Mo₃TiS₆Te₂ (P3m1, no. 156), +3% (0001) biaxial strain / rVV10 / volume 22 Å³/atom
TiHf₃C₂N₂ (P6̄m2, no. 187) / r²SCAN+rVV10 / formation energy -1.4 eV/atom
Mg₃HgS₂Te₂ (P3m1, no. 156) / PBEsol / elastic Debye temperature 195.3 K
PbCaF₆ (Fm3̄m, no. 225) / r2SCAN / lattice constant a 8.622 Å / density 3.744 g/cm³ / mean distance to the nearest neighbour 2.089 Å / shortest distance from F to its first shell of neighbours 2.067 Å / longest distance from F to its first shell of neighbours 2.244 Å; vs measured: a = 8.476 Å (diffraction)
NiPSe3 (C2/m), +3.6% biaxial strain in the (001) plane, other dimensions held / HSE06 (remark: not the ground state) / net magnetic moment 0.4 μB/atom
ScTiMo4 (F-43m) / r2SCAN / electron-phonon coupling constant λ 0.376 / electrons' mean free path at 300 K 6.278 nm
Ge₈S₃Se₄Te (R3m, no. 160) / PET-MAD-S 1.6 (machine-learned potential) / shear modulus (Hill average) 21.52 GPa / Young's modulus (Hill average) 52.41 GPa / elastic constant C11 84.02 GPa / elastic constant C12 24.36 GPa / elastic constant C13 24.03 GPa / elastic constant C33 24.49 GPa
ZnIr₃ (Pmmm, no. 47) / SevenNet-0 (machine-learned potential) / bulk modulus 232 GPa